Computed values

Compound; Symmetry; Case; Theory; Atomic volume [Å³ per atom]; measured
AgCrSeTe; R3m; at 8 GPa; CHGNet 0.3.0 (machine-learned potential); 22.4; -
Ti2NbVN4; C2/m; under biaxial strain of +1.6% in the (100) plane; r2SCAN; 9.8; -
FeCo2Pt4; R-3m; -; PET-OMat-S (machine-learned potential); 14.0; -
ordered Mg0.5Zn0.5O; C2; -0.75% [010] uniaxial strain; PBEsol; 11.8; -
TiMoTe4; P-6m2; under biaxial strain of -1.5% in the (0001) plane; rev-vdW-DF2; 25.9; -
monoclinic Ga2O3; -; -; PET-OMAD-S (machine-learned potential); 10.6; volume = 10.44 Å³/atom (273 K, diffraction)
WMoO6; Fm-3m; +2.4% biaxial strain in the (001) plane; r2SCAN; 14.3; -
CoPt2NiSi4; Pm; under biaxial strain of +1.5% in the (001) plane; PBEsol; 13.4; -
Sn2ZnO3; P4mm; -; rev-vdW-DF2; 17.6; -
Hf2Zr2C3N; R-3m; -2.4% biaxial strain in the (0001) plane; PBE; 12.2; -
Cu2ZnSiO4; P-3m1; -; SevenNet-0 (machine-learned potential); 10.9; -
ordered MoSe0.25Te1.75; Pm; -0.5% [100] uniaxial strain; PBE+D3(BJ); 23.6; -